formula & space group & system & method & remark & result & observed \\
\hline
W3Se4Te2 & No. 8 & at 4.5 GPa & r2SCAN+rVV10 & - & density of states within about 0.2 eV of the Fermi level 0.404 states/eV per atom & - \\
TiTaFeRh & F-43m & - & MACE-MPA-0 (machine-learned potential) & - & bulk modulus 185 GPa & - \\
N & C2221 & at 1.5 GPa & M06-SX & - & computed band gap 9.86 eV & N2 (Pa-3): optical gap 8.5 eV (film, 6 K, VUV absorption) \\
Ti4Si2CN & P-3m1 & - & GGA-PBEsol & - & formation energy -1.14 eV per atom & - \\
HfTi3SiC2 & No. 63 & - & r²SCAN & - & density of states within about 0.4 eV of the Fermi level 0.434 states/eV per atom & - \\
CuSn2Te3 & No. 71 & +1.2% uniaxial strain along [100] & r²SCAN & - & lattice constant a 4.276 Å; lattice constant b 6.158 Å; lattice constant c 12.68 Å; density 6.803 g/cm³; mean distance to the nearest neighbour 2.948 Å; shortest distance from Sn to its first shell of neighbours 3.070 Å & - \\
Zr2OsCo & No. 166 & +3% biaxial strain in the (110) plane & GGA-PBEsol & not the ground state & density of states within about 0.4 eV of the Fermi level 0.666 states/eV per atom; largest spin moment on one atom 0.920 μB; energy relative to the unstrained cell 22.79 meV/atom; mean in-plane stress, positive in tension 7.017 GPa & - \\
C14H18Br2N2Pd & No. 2 & at 6 GPa & optB88-vdW & doubtful & mean electron effective mass 2.78 electron masses & - \\
NbHfCN & R3m & - & GGA-PBEsol & - & formation energy -1.27 eV per atom & - \\
CaTe2O5 & No. 15 & - & OFR2 & - & mean electron effective mass 0.91 electron masses & - \\
CuSF & No. 12 & - & SevenNet-0 (machine-learned potential) & doubtful: it includes the strain energy of another functional's geometry & formation energy -0.61 eV per atom & - \\
Ti2Fe2Rh2AlGa & P-4m2 & - & HSE06 & - & computed smallest direct gap 1.131 eV & - \\
Lu2RhCuGe4 & Amm2 & - & r²SCAN & - & longest distance from Lu to its first shell of neighbours 3.420 Å & - \\
Mg2HfBiO6 & No. 146 & -1.2% biaxial strain in the (0001) plane & PET-MAD-S 1.6 (machine-learned potential) & - & energy relative to the unstrained cell 3.513 meV/atom; mean in-plane stress, positive in tension -3.853 GPa & - \\
ordered Mg1.5Zn0.5SnO3 & No. 99 & - & HSE06+D3 & - & volume 16.3 Å³ per atom & - \\
Ti2SnSe6 & No. 162 & at 1 GPa & r2SCAN+D3(BJ) & - & volume 22.8 Å³ per atom & - \\
PdRu5Ge3 & No. 38 & - & HSE06 & - & density of states within about 0.2 eV of the Fermi level 0.521 states/eV per atom & - \\
FeNi2Al4 & No. 139 & - & GGA-PBEsol & - & formation energy -0.50 eV per atom & - \\
calcium stannate & No. 140 & on the lattice of SrSnO3 & HSE06 & - & computed band gap 3.39 eV & unstrained CaSnO3 (Pnma): band gap 4.4 eV (powder, diffuse reflectance) \\
YNi4Cd & F-43m & - & r²SCAN & - & lattice constant a 6.970 Å; density 8.556 g/cm³; mean distance to the nearest neighbour 2.591 Å; shortest distance from Y to its first shell of neighbours 2.892 Å; longest distance from Y to its first shell of neighbours 3.018 Å & a = 7.031 Å (single crystal, 295 K, powder XRD with Si standard) \\
ordered Si1.5Sn0.5C & No. 156 & +0.75% biaxial strain in the (0001) plane & HSE06 & - & density of states within about 0.4 eV of the Fermi level 0.069 states/eV per atom; energy relative to the unstrained cell 1.659 meV/atom; mean in-plane stress, positive in tension 2.281 GPa & - \\
Ti5Ag3 & P4/mmm & - & r²SCAN & without LO-TO splitting & highest zone-center phonon frequency 297 cm⁻¹ & - \\
Sr2Bi2Se7 & Imma & - & r²SCAN & - & volume 30.8 Å³ per atom & - \\
ZrTaNi2Ge4 & No. 99 & - & r²SCAN & - & density 9.160 g/cm³; mean distance to the nearest neighbour 2.532 Å; lattice constant a 3.721 Å; lattice constant c 8.903 Å; mean distance from the Ta site to its 12 nearest neighbours 2.814 Å & - \\